We ran PBE+rVV10L on 2H-barium cobaltite [P63/mmc, hexagonal] (biaxially strained by -1% in the (0001) plane) and found that its density of states within about 0.2 eV of the Fermi level is 0.482 states/eV per atom, its spin polarisation near the Fermi level is -94.18 % and its largest spin moment on one atom is 0.771 μB. When unstrained BaCoO3 (hexagonal, chains of face-sharing CoO6 octahedra, P63/mmc) is measured, the ordered moment is 0.53 μB (for Co, neutron powder diffraction).
We ran GGA-PBE on Ti3Pb3S2O2 [C2] and found that its density of states within about 0.2 eV of the Fermi level is 0.565 states/eV per atom, its spin polarisation near the Fermi level is 0.71 % and its largest spin moment on one atom is 0.588 μB.
We ran GGA-PBEsol on W3GeSi5 [Cm, monoclinic] (-3% biaxial (010) strain at constant perpendicular cell length) (remark: doubtful) and found that its density of states within about 0.2 eV of the Fermi level is 0.083 states/eV per atom.
When Zr2Ge2TeO [P4mm, tetragonal] (10 GPa) is calculated with DFT-LDA (remark: doubtful: the average over energy may be far from the value at the Fermi level itself, and can even change the other way), the density of states within about 0.2 eV of the Fermi level is 0.160 states/eV per atom.